L12 LaPd3 (Pm-3m): calculated and measured properties

### Lattice constant a
| source | value | notes |
|---|---|---|
| experiment | 4.225 Å | diffraction |
| experiment | 4.234 Å | diffraction |
| experiment | 4.233 Å | ordered Cu3Au type |
| LDA | 4.11 Å | calculated |
| PBE | 4.23 Å | calculated |
| MS2 | 4.16 Å | calculated |
| RPBE | 4.275 Å | calculated |
| HSE06 | 4.199 Å | calculated |
| optB88-vdW | 4.226 Å | calculated |
| vdW-DF-cx | 4.161 Å | calculated |
| HSE06+D3 | 4.113 Å | calculated |
| optB86b-vdW | 4.188 Å | calculated |
| revPBE+D3 | 4.139 Å | calculated |
| r2SCAN | 4.203 Å | calculated |
| PBEsol | 4.151 Å | calculated |
| rVV10 | 4.272 Å | calculated |
| PBE0 | 4.203 Å | calculated |

### Band gap
| source | value | notes |
|---|---|---|
| experiment | 0 eV | a metal, no gap |
| r2SCAN | 0.00 eV | calculated |
| SCAN | 0.00 eV | calculated |
| LDA | 0.00 eV | calculated |
| PBEsol+SOC | 0.00 eV | calculated |
| r2SCAN+rVV10 | 0.00 eV | calculated |
| r2SCAN+SOC | 0.00 eV | calculated |
| rSCAN | 0.00 eV | calculated |
| HSE06 | 0.00 eV | calculated |
| PBE | 0.00 eV | calculated |
| PBE+SOC | 0.00 eV | calculated |
| LDA (VWN) | 0.00 eV | calculated |
| PBEsol | 0.00 eV | calculated |
| rev-vdW-DF2 | 0.00 eV | calculated |
| LDA+SOC | 0.00 eV | calculated |

### Volume
| source | value | notes |
|---|---|---|
| experiment | 18.98 Å³/atom | diffraction |
| PET-OMATPES (a learned potential that was trained on r2SCAN), at its own relaxed structure and not DFT's | 18.56 Å³/atom | calculated |
| revTPSS | 17.97 Å³/atom | calculated |
| LDA | 17.44 Å³/atom | calculated |
| PET-OMat (a learned potential that was trained on PBE), at its own relaxed structure and not DFT's | 18.92 Å³/atom | calculated |
| BLYP | 20.31 Å³/atom | calculated |
| LAK | 20.2 Å³/atom | calculated |
| HSE06 | 18.54 Å³/atom | calculated |
| r2SCAN0 | 18.39 Å³/atom | calculated |
| r2SCAN+SOC | 18.54 Å³/atom | calculated |
| revPBE+D3 | 17.72 Å³/atom | calculated |
| r2SCAN | 18.54 Å³/atom | calculated |
| PBE | 18.93 Å³/atom | calculated |
| PBE0 | 18.56 Å³/atom | calculated |
| SCAN | 18.35 Å³/atom | calculated |